DFT results

Q: What does r2SCAN+rVV10 give for CaGaN (space group P4/nmm, #129)?
A: The fraction of incident solar radiation absorbed by a flat surface is 53 %, the plasmonic figure of merit −ε′/ε″ at 1550 nm is 0.97, the reflectance at 1550 nm is 56 %, the light transmittance τ$_v$ of a layer of thickness 10 nm under daylight illumination is 60 %, the polarization-dependent reflectance difference (1550 nm) is 63 points and the intermediate-to-maximum principal plasma frequency ratio is 1.

Task: estimate the HSE06 result for As$_2$HNa$_5$ (space group P4mm, #99).
Answer: calculated min. direct gap 0.97 eV

Q: What does r2SCAN give for Cd$_8$Cu$_3$Hg$_6$La$_2$ (space group R$\bar{3}$m, #166)?
A: The D$_{calc}$ is 10.61 g/cc, the atomisation energy per atom is 1.81 eV/atom and the N(E$_F$) is 0.403 per eV per atom.

Q: What does r2SCAN give for LiO$_4$Re (space group P2/c, #13)?
A: The volume is 11.0 Å³ per atom.
Experimentally, LiO4Re (P-1) has a volume of 14.47 Å³/atom (diffraction).

Q: What does r2SCAN give for Br$_3$OW (space group C2/m, #12)?
A: The D$_{calc}$ is 5.39 g/cc, the ΔE vs. competing phases is -9 meV per atom and the atomisation energy per atom is 4.05 eV/atom.
Measurements on Br3OW (phase not stated) find a density of 5.87 g/cm³.

Task: estimate the r2SCAN+rVV10, from the Fermi surface result for BaMo3As3 (space group P63/m).
Answer: average unscreened plasma frequency 1.83 eV

Q: What does PBEsol give for scheelite-type AsO$_4$Sm?
A: The αK_T (PBEsol, 300 K) is 3.09 MPa/K.

Q: What does r2SCAN+rVV10, from the optical spectrum give for Pt$_2$ScSi (space group Cmcm, #63)?
A: The plasma frequency of the conduction electrons is 3.77 eV.

Q: What does r2SCAN give for Pb$_3$Sr (space group Pm$\bar{3}$m, #221)?
A: The D$_{calc}$ is 9.40 g/cc, the ΔE vs. competing phases is 8 meV per atom, the atomisation energy per atom is 3.01 eV/atom and the N(E$_F$) is 0.25 per eV per atom.

Task: estimate the HSE06 result for H$_2$O$_4$PTl$_3$ (space group R3, #146).
Answer: calculated min. direct gap 3.34 eV

Task: estimate the linear response in PBEsol result for Be$_3$Cu (space group I4/mmm, #139).
Answer: electron-phonon coupling constant λ 0.37

Task: estimate the r2SCAN result for Li6MgO4 (space group R-3m).
Answer: E$_{form}$ -2.14 eV/atom

Q: What does r2SCAN give for Pt$_2$Zn (space group I4/mmm, #139)?
A: The E$_{form}$ is -0.44 eV/atom.

Task: estimate the r2SCAN result for F$_{20}$K$_5$V$_3$ (space group P$\bar{1}$, #2).
Answer: volume 14.4 Å³ per atom

Task: estimate the r2SCAN+rVV10 result for H$_6$K$_2$NiTi (space group P$\bar{3}$m1, #164).
Answer: D$_{calc}$ 2.24 g/cc and atomisation energy per atom 2.79 eV/atom

Q: What does anisotropic Eliashberg theory in PBEsol give for YPdCu4 (space group F-43m)?
A: The anisotropic Eliashberg T$_c$ is 0.0 K.

Q: What does r2SCAN give for As$_3$CuInSbSi$_2$ (space group P1, #1)?
A: The volume is 23.7 Å³ per atom.

Task: estimate the LAK result for CsHSe (space group P4/nmm, #129).
Answer: calculated electronic band gap from the Lebeda–Aschebrock–Kümmel (LAK) meta-GGA 2.81 eV

Task: estimate the r2SCAN, of the electrons alone, at long wavelengths result for CO$_5$Sb$_2$ (space group C222$_1$, #20).
Answer: birefringence δ 0.081 and RI 2.370

Task: estimate the r2SCAN result for BeRh$_2$Ru (space group P4/mmm, #123).
Answer: D$_{calc}$ 10.87 g/cc, ΔE vs. competing phases 39 meV per atom, atomisation energy per atom 5.52 eV/atom and N(E$_F$) 0.48 per eV per atom

Task: estimate the r2SCAN result for In$_2$LiTi (space group P4/mmm, #123) (remark: the magnetic order is undecided).
Answer: net magnetic moment μ 0.11 Bohr magnetons per atom

Q: What does r2SCAN+D4 give for rock-salt GeSe (space group Fm$\bar{3}$m, #225)?
A: The net magnetic moment μ is 0.00 Bohr magnetons per atom.

Q: What does r2SCAN give for Al$_2$RhRu (space group Fm$\bar{3}$m, #225)?
A: The net magnetic moment μ is 0.00 Bohr magnetons per atom.

Task: estimate the r2SCAN result for NaBa2N (space group P-3m1).
Answer: volume 36.5 Å³ per atom